gallium(III) fluoride (R-3c) / HSE06 (remark: relaxed again to a volume 10% larger than its try's) / bulk modulus in HSE06 35 GPa / shear modulus in HSE06 47 GPa / Young's modulus in HSE06 97 GPa; vs experimental value: bulk modulus 28 GPa (powder, angle-dispersive X-ray diffraction up to 10 GPa)